{"formula": "Cs6Pd3C4", "sg": "R-3", "xc": "r2SCAN", "mean atomic volume [Å³/atom]": 29}
{"formula": "ScCoGe", "sg": "Pnma", "xc": "HSE06", "mean atomic volume [Å³/atom]": 16}
{"formula": "Zr3NiO", "sg": "Cmcm", "xc": "r2SCAN", "mean atomic volume [Å³/atom]": 16}
{"formula": "Mg4Rh7Sb6", "sg": "Im-3m", "xc": "r²SCAN+rVV10", "mean atomic volume [Å³/atom]": 18}
{"formula": "MgInAlAs2Te", "sg": "Cc", "xc": "r²SCAN+rVV10", "mean atomic volume [Å³/atom]": 28}
{"formula": "AlTaN2", "sg": "P63/mmc", "xc": "r2SCAN", "mean atomic volume [Å³/atom]": 9}
{"formula": "PdTiCl6", "sg": "Fdd2", "xc": "r2SCAN", "mean atomic volume [Å³/atom]": 28}
{"formula": "cubic perovskite SrNbO3", "experimental value": "SrNbO3 (Pnma): volume = 13.07 Å³/atom (diffraction)", "xc": "r2SCAN", "mean atomic volume [Å³/atom]": 13}
{"formula": "SrSi4O9", "sg": "C2/m", "xc": "r2SCAN", "mean atomic volume [Å³/atom]": 14}
{"formula": "Ti3Sn8GeO16", "sg": "C222", "xc": "r2SCAN", "mean atomic volume [Å³/atom]": 15}
{"formula": "Sc2MoGaC2", "sg": "P63/mmc", "xc": "r2SCAN", "mean atomic volume [Å³/atom]": 14}
{"formula": "Cs23AlTh12Se36", "sg": "Cm", "xc": "HSE06", "mean atomic volume [Å³/atom]": 38}